Crystal & Symmetry & System & Method & Remark & Result & experiment \\
\hline
Be2C & Fm-3m & +1.6% biaxial strain in the (110) plane & LDA & - & volume per atom 6.7 Å³ per atom & unstrained Be2C (Fm-3m): volume 6.77 Å³/atom (diffraction) \\
Zn$_4$S$_3$Se & P3m1 & at 3 GPa & HSE06@PBE & - & theoretical VBM–CBM gap 2.89 eV & - \\
NaLiS$_2$ & P6$_3$/mmc & - & r²SCAN & - & volume per atom 19.4 Å³ per atom & - \\
Ru$_2$Ni & P$\bar{6}$2m & - & vdW-DF & - & DOS near E$_F$ (about ±0.2 eV) 1.152 states/eV per atom & - \\
GdAg$_3$Si$_2$ & P6/mmm & - & LDA & - & max. atomic spin moment m$_s$ 6.971 μ_B & - \\
4H-SiC & P63mc & +0.75% biaxial strain in the (0001) plane & PBE & - & static relative permittivity 10.6 & unstrained SiC (4H, P63mc): static permittivity 9.7 (300 K) \\
ScIn$_2$GaO$_6$ & P$\bar{6}$m2 & - & PBE & - & E$_f$ -2.08 eV atom⁻¹ & - \\
Na2Mn3O7 & P-1 & - & r²SCAN & - & magnetic moment per atom 0.75 μB per atom & - \\
Sc$_2$TaVO$_8$ & I$\bar{4}$ & -2% biaxial strain in the (001) plane & r²SCAN & doubtful & directionally averaged hole effective mass (harmonic mean) 2.251 m_0; elastic strain energy 11.64 meV/atom & - \\
ScGaN$_2$ & R$\bar{3}$m & on the lattice of ScInN2 & PBEsol+SOC & - & theoretical VBM–CBM gap 1.39 eV & - \\
LaZn$_3$C$_2$ & P6/mmm & - & WC & - & volume per atom 13.4 Å³ per atom & - \\
cubic strontium titanate & - & started as Pmmm & LDA+U & doubtful: it includes the strain energy of another functional's geometry & structural energy difference relative to the Pm$\bar{3}$m form -0.02 meV/atom & - \\
W2Mo2S3Se5 & P3m1 & -0.75% biaxial strain in the (0001) plane & PBE+D3(BJ) & - & volume per atom 18.6 Å³ per atom & - \\
alpha-LiH2N & I-4 & - & PBEsol & without LO-TO splitting & ω$_{max}$(Γ) 3385 1/cm & highest zone-centre phonon 3310 cm⁻¹ (powder, FT-IR transmission) \\
SrFe2As2 & I4/mmm & on the lattice of CaFe2As2 & PBEsol & - & mean distance to the closest neighbouring atom 2.437 angstrom; mean bond length between the Sr site and its 16 nearest neighbours 3.169 angstrom & - \\
TiMoS$_4$ & Cm & - & PBE+D3(BJ) & - & volume per atom 17.3 Å³ per atom & - \\
Na$_2$In$_2$GeS$_6$ & Cc & +1.5% uniaxial strain along [100] & PBE & - & electron effective mass 0.29 m_0 & - \\
GaAl$_2$P$_3$ & P3m1 & - & GW (G₀W₀@PBE) & - & theoretical VBM–CBM gap 2.19 eV & - \\
ScSbSe$_2$Te & - & nanosheet, +2% biaxial strain in its plane & rSCAN & doubtful & E$_{vac}$ − E$_{VBM}$ 6.38 eV & - \\
HfZr$_2$TiO$_8$ & Pm & - & r²SCAN & - & theoretical smallest direct gap 4.006 eV & - \\
cadmium oxide & - & nanosheet, on the lattice of SnO & SevenNet-0 (machine-learned potential) & - & frequency of the highest optical mode at Γ in the computed cell 432.8 1/cm & - \\
Ca$_4$GeN$_4$ & P2$_1$/c & -3% biaxial strain in the (010) plane & r²SCAN & - & longest N–neighbour distance in the first coordination sphere 1.931 angstrom; lattice strain perpendicular to the (010) planes 1.619 % & - \\
tungsten phosphide & P$\bar{6}$m2 & - & LDA & - & theoretical VBM–CBM gap 0.00 eV & WP (Pnma): band gap 0 eV (a metal, no gap) \\
hafnium titanate & I4$_1$md & - & LDA & - & theoretical VBM–CBM gap 2.33 eV & HfTiO4 (orthorhombic, Pbcn): optical gap 3.42 eV (nanostructure, nanocrystalline sputtered film, allowed indirect transition, optical transmission) \\